Simulation summary

formula	space group	system	functional	remark	result	expt.
MoGe$_2$ (molybdenum digermanide)	P6$_2$22, hexagonal	(0001) in-plane biaxial strain of -0.75%	r²SCAN	-	ε$_⊥$ (normal to the (0001) plane) 0.480 %	-
CsAgCdSe$_2$	I-4m2, tetragonal	-	mTASK	doubtful	direction-averaged hole mass m$_h$ (harmonic mean) 0.871 m0	-
AuSnBi	Cm, monoclinic	-	GGA-PBEsol	-	formation energy -0.1 eV atom⁻¹	-
AgCu$_3$Al$_3$	R3m, rhombohedral	-	r²SCAN	-	average DOS within approximately ±0.2 eV of the Fermi level 0.314 states/eV per atom	-
C2F6Hg2O6S2	P-1	at 1.5 GPa	optB88-vdW	doubtful	direction-averaged hole mass m$_h$ (harmonic mean) 4.704 m0	-
ilmenite lithium niobate	-	-	PBE0	-	theoretical direct band gap 6.377 eV	LiNbO3 (R3c): smallest direct gap = 4.12 eV (optical absorption)
Na$_3$GaI$_4$	I4/mmm, tetragonal	ε_[110] = -3%, uniaxial	HSE	-	theoretical electronic band gap 2.6 eV	-
Ru6Al	R-3	on the lattice of Cu6Al	PBEsol+DMFT	-	largest long-lived d-shell local moment in the paramagnetic state 0.133 μB; maximum short-time (τ = 0) d-shell moment 1.536 μB; quasiparticle mass enhancement 1.209	-
TiPtS$_2$Se$_2$	P-3m1, trigonal	(11-20) in-plane biaxial strain of -0.75%	rVV10	-	energy relative to the unstrained structure 0.665 meV atom⁻¹; average in-plane stress (tensile positive) -0.681 GPa	-
V$_3$PdCu	I4mm, tetragonal	(001) in-plane biaxial strain of +3%	GGA-PBEsol	-	average volume per atom 13 Å^3/atom	-
Fe$_3$CuPtNi$_7$	Pmmm, orthorhombic	-	GGA-PBEsol	-	longitudinal wave velocity of the polycrystalline aggregate 5.859 km s⁻¹; shear sound speed (polycrystalline) 3.116 km s⁻¹; Debye temperature from elastic constants 463.9 K	-
Ag$_2$HgSiSTe$_3$	Cm, monoclinic	-	GGA-PBEsol	-	bulk modulus K 34 GPa	-
hcp aluminum	-	strained +1.8% in shear between [0001] and [11-20]	GGA-PBEsol	doubtful: the k-mesh, or the interpolation on it, may be too coarse	energy relative to the unstrained structure 0.260 meV atom⁻¹; shear stress 0.262 GPa	-
Ta2NiPt	Pmm2	at 2 GPa	HSE03+SOC	-	average volume per atom 15 Å^3/atom	-
HfSi2	P6222	-	LDA	-	average DOS within approximately ±0.2 eV of the Fermi level 0.341 states/eV per atom	-
Mn$_2$Ag$_5$Ga	P2/m, monoclinic	-	r²SCAN	-	average DOS within approximately ±0.4 eV of the Fermi level 0.404 states/eV per atom; maximum site-projected spin moment 4.341 μB	-